Within MACE-MPA-0 (machine-learned potential), Ti6Ga2C in Fm-3m is found to have a formation energy from the elements of -0.51 eV per atom.
fluorite-type CoSi2 in Fm-3m (+1% biaxial strain in the (001) plane) was studied in PBEsol+DMFT, where its calculated band gap E_g equals 0.00 eV.
ordered Mg0.25Zn0.75S0.5Te0.5 in R3m, no. 160 was studied in r²SCAN (remark: without LO-TO splitting), where its highest optical phonon frequency at Γ equals 331 cm^-1.
Within HSE, ordered LiBa0.5Sr0.5Sb in P-3m1, no. 164 is found to have a calculated band gap E_g of 1.22 eV.
Within GGA-PBEsol, SrNiSO6 in P312 (remark: without LO-TO splitting) is found to have a highest optical phonon frequency at Γ of 756 cm^-1.
HfSnS4 in Pnc2 was studied in PET-OMAD-S (machine-learned potential), where its B_0 equals 82 GPa.
MgScAlO4 in R3m, no. 160 was studied in r²SCAN, where its mean atomic volume equals 10.8 Å3/atom.
WPtAg in P4/nmm, no. 129 (-2.4% biaxial strain in the (001) plane) was studied in HSE, where its mean atomic volume equals 15.6 Å3/atom.
Within vdW-DF3-opt2, ordered Cd0.6Zn0.4S0.2Te0.8 in Cm, no. 8 (remark: doubtful: it includes the strain energy of another functional's geometry) is found to have a formation energy from the elements of -0.47 eV per atom.
In4HgSeTe2 in P2/m, no. 10 (at 2 GPa) was studied in optPBE-vdW, where its N(E) within ~0.2 eV of E_F equals 0.395 states/eV per atom.
Within r²SCAN, ScZnGaSi in Pmmm, no. 47 is found to have a λ_ep of 0.575 and a mean free path l_e of conduction electrons at 300 K of 7.323 nm.
Within GGA-PBEsol, La6Zr3O2 in I4/mmm is found to have a formation energy from the elements of -0.59 eV per atom.
BaPdInSn2 in I4mm, no. 107 was studied in SevenNet-l3i5 (machine-learned potential), where its lowest optical phonon frequency at Γ (imaginary shown as negative) equals 48.82 cm^-1.
Within AM05, Zr4NiCu in Cmmm, no. 65 (on the lattice of Zr4PdCu) is found to have a N(E) within ~0.2 eV of E_F of 0.823 states/eV per atom.
PbBrI in R-3m, no. 166 (-2% biaxial strain in the (0001) plane) was studied in HSE06+D3, where its a-axis lattice constant equals 4.449 Å, its c-axis lattice parameter equals 41.81 Å, its density equals 5.757 g/cm³, its average nearest-neighbor distance equals 3.133 Å, its shortest I–X distance (X in the first shell) equals 3.217 Å and its largest I–ligand distance in the first coordination shell equals 3.217 Å.
Within HSE, chalcopyrite AgGaSe2 (+0.8% uniaxial strain along [110]) is found to have a mean atomic volume of 25.2 Å3/atom. Measurements on unstrained AgGaSe2 (I-42d) find a volume of 24.26 Å³/atom (diffraction).
SrCaPt3Zn in R3m, no. 160 (-0.75% uniaxial strain along [1-100]) was studied in LDA, where its N(E) within ~0.2 eV of E_F equals 0.272 states/eV per atom, its energy difference ΔE with respect to the unstrained lattice equals 0.552 meV/atom and its applied uniaxial stress (σ > 0 for tension) equals -1.318 GPa.
Within PET-OMat-S (machine-learned potential), LiGeNO in R3m is found to have a B_0 of 96 GPa.
Within r²SCAN, BaAlGaSiSe6 in P1, no. 1 is found to have a density of 4.543 g/cm³, an average nearest-neighbor distance of 2.435 Å, an a-axis lattice constant of 6.469 Å, a cell parameter along the b axis of 6.572 Å, a c-axis lattice parameter of 6.718 Å and a Ga–neighbour distance averaged over the 4 closest atoms of 2.413 Å.
Within GGA-PBEsol, Al3NP2 in P-4m2 is found to have an elastic constant C33 of 129.7 GPa, an elastic constant C44 of 67.86 GPa, a ν (Hill average) of 0.284, a Vickers hardness (empirical model) of 8.279 GPa, an isotropic aggregate V_P of 8.299 km s⁻¹ and a transverse elastic wave velocity in the polycrystal of 4.556 km s⁻¹.
Within EAM (force field), FeNi3Al4 in P4/mmm, no. 123 (+2.4% biaxial strain in the (100) plane, other dimensions held) is found to have an energy difference ΔE with respect to the unstrained lattice of 6.804 meV/atom and an average in-plane stress (σ_xx + σ_yy)/2 (tensile > 0) of 2.956 GPa.
Within PET-OMat-S (machine-learned potential), Li5CdCu4 in Cmmm (remark: without LO-TO splitting) is found to have a highest optical phonon frequency at Γ of 431 cm^-1.
Sn3PbSi in R3m, no. 160 was studied in SevenNet-l3i5 (machine-learned potential), where its B_0 equals 35 GPa.
Hf2ReS3Te3 in P3m1, no. 156 was studied in rVV10, where its mean atomic volume equals 25.5 Å3/atom.
Within r²SCAN, TaWMo2As4 in Amm2, no. 38 (on the lattice of TaWMo2P4) is found to have a N(E) within ~0.2 eV of E_F of 0.344 states/eV per atom.
TaTe4 in P4/mcc, no. 124 (+3.38% shear strain between [110] and [001]) was studied in optB88-vdW, where its energy difference ΔE with respect to the unstrained lattice equals 1.274 meV/atom and its shear stress σ_s equals 0.409 GPa.
ordered Ba0.2Sr0.2Ca0.6O in Cm, no. 8 was studied in r2SCAN+D3(BJ) (remark: doubtful: it includes the strain energy of another functional's geometry), where its excess enthalpy over a mechanical mixture of C2/m BaSr4O5 and C2/m BaCa4O5 equals 11.78 meV/atom.
Li2GaBS4 in I-4, no. 82 was studied in HSE, where its calculated band gap E_g equals 4.04 eV.
Within PET-OMat-S+D3(BJ) (machine-learned potential), ZnSiN2 in R-3m, no. 166 is found to have a B_0 of 259 GPa.
Pd10ZnIn in C2/m, no. 12 was studied in GGA-PBEsol (remark: without LO-TO splitting), where its highest optical phonon frequency at Γ equals 227 cm^-1.
Within r²SCAN, Al3InNPAs2 in Amm2, no. 38 is found to have a density of 4.108 g/cm³, an average nearest-neighbor distance of 2.231 Å, an a-axis lattice constant of 3.842 Å, a cell parameter along the b axis of 7.657 Å, a c-axis lattice parameter of 10.73 Å and an average Al nearest-neighbor distance of 2.064 Å.
CdSbP in C2, no. 5 (+0.5% uniaxial strain along [100]) was studied in B3LYP, where its mean atomic volume equals 29.0 Å3/atom.